DFT results

## PtMoS4 (platinum molybdenum sulfide) (space group P2/m), P = 1 GPa
PBEsol results
theoretical band gap: 0.00 eV

## cubic LaAlO3, P = 2 GPa
HSE06@PBE results
theoretical band gap: 5.19 eV
experiment: LaAlO3 (phase not stated) at ambient pressure: band gap = 5.8 eV

## Na2ClBr (space group R-3m), constrained to the Ag2ClBr lattice
revPBE results
theoretical band gap: 5.16 eV

## Fe3Sn intermetallic (space group Fm-3m), nonmagnetic calculation
PBE results
theoretical band gap: 0.00 eV

## Li8GeO6 (space group P63cm), +1% [1-100] uniaxial strain
HSE06@PBE results
theoretical band gap: 5.39 eV

## Y2InGaO6 (space group P-6m2), at 1.5 GPa
GW (G0W0 from PBEsol) results
theoretical band gap: 3.67 eV

## CaCu2O2 (calcium copper oxide) (space group I41/amd), +1.6% [110] uniaxial strain
PBE results
theoretical band gap: 1.51 eV

## BaSn3 intermetallic (space group Pm-3m)
r²SCAN results
theoretical band gap: 0.00 eV
experiment: BaSn3 (P63/mmc): band gap = 0 eV (metallic, no gap)

## Ni2AsBr (space group P-6m2), P = 15 GPa
r²SCAN results
remark: doubtful: it relaxed to a cell whose proportions differ from the given one's by over 8%
theoretical band gap: 0.00 eV

## KNO3 phase IV (space group Pnma), +2% biaxial strain in the (001) plane
LDA results
theoretical band gap: 2.84 eV

## Mg2YVO6 (magnesium yttrium vanadium oxide) (space group Cc)
PBEsol0 results
theoretical band gap: 4.30 eV
experiment: Mg2YVO6 (double perovskite): optical gap = 2.9 eV

## MgZnSe2 (magnesium zinc selenide) (space group P3m1), -1.6% (0001) biaxial strain
HSE06@PBE results
theoretical band gap: 2.70 eV

## 6H-CdI2 (space group P-3m1), biaxially strained by +3% in the (0001) plane, cell otherwise fixed
LDA results
theoretical band gap: 1.97 eV
experiment: unstrained CdI2 (phase not stated): band gap = 3.1 eV (bulk)

## BaPb2Sn3O9 (barium lead tin oxide) (space group P4/mmm), +4.5% axial strain along [110] at fixed cross-section
r²SCAN+rVV10 results
theoretical band gap: 1.43 eV

## Hf3ZrSe8 (hafnium zirconium selenide) (space group I-42m)
LAK results
theoretical band gap: 1.10 eV

## SnBi2Te4 (space group Cccm)
HSE06 results
remark: doubtful: the step to a band edge, which was taken from another method's bands, may not hold here
theoretical band gap: 0.18 eV

## SnSi3O8 (space group Immm), -2% (001) biaxial strain
HSE06@PBE results
theoretical band gap: 5.78 eV

## BaTi2HfO6 (space group R32)
AM05 results
theoretical band gap: 0.00 eV

## ZrTaGe2 (zirconium tantalum germanide) (space group Immm)
PBEsol results
theoretical band gap: 0.00 eV

## SnSi3 (tin silicide) (space group P-4m2)
PBE0@PBE results
theoretical band gap: 1.26 eV

## ZrCl4 (zirconium chloride) (space group P2/c)
HSE06@PBE results
theoretical band gap: 5.18 eV

## CdIn2Se4 (cadmium indium selenide) (space group I-42m), +2.4% (001) biaxial strain
HSE06@PBE results
theoretical band gap: 1.44 eV
experiment: unstrained CdIn2Se4 (α, P-42m): band gap = 1.55 eV (indirect, photoconductivity)

## AlBN2 (space group Pmma)
SCAN results
theoretical band gap: 2.79 eV

## HfZrO4 (hafnium zirconium oxide) (space group P21/m), biaxially strained by -1.5% in the (010) plane, cell otherwise fixed
HSE06@PBE results
theoretical band gap: 6.24 eV

## MnSe (manganese selenide) (space group Cmc21), -2% [010] uniaxial strain
PBEsol results
theoretical band gap: 1.20 eV
experiment: unstrained MnSe (NaCl type, Fm-3m): band gap = 2.5 eV

## InTe (indium telluride) (space group P-6m2)
HSE06@PBE results
theoretical band gap: 0.72 eV
experiment: InTe (tetragonal TlSe-type, I4/mcm): band gap = 0.4 eV (77 K, scanning tunnelling spectroscopy)

## LaPdRuSn2 intermetallic (space group I-4m2), +1.6% axial strain along [001] at fixed cross-section
PBEsol results
theoretical band gap: 0.00 eV

## beta-quartz SiO2, +1.5% (10-10) biaxial strain
PBE results
theoretical band gap: 5.38 eV
experiment: unstrained SiO2 (α-quartz, P3121): band gap = 8.9 eV

## LaNbO4 (lanthanum niobium oxide) (space group P-4m2)
PBE results
theoretical band gap: 1.38 eV
experiment: LaNbO4 (monoclinic fergusonite, C2/c): band gap = 4.35 eV (powder, UV-vis diffuse reflectance)

## HfPtSe4 (hafnium platinum selenide), free-standing 2D crystal
HSEsol results
theoretical band gap: 1.56 eV

## Ge2SbAsS5 (space group P3m1)
LDA results
theoretical band gap: 0.46 eV

## MoSSe (space group P-6m2)
HSE06 results
theoretical band gap: 1.04 eV
experiment: MoSSe (P3m1): band gap = 1.96 eV (film, 1 layer, 13 K, scanning tunnelling spectroscopy)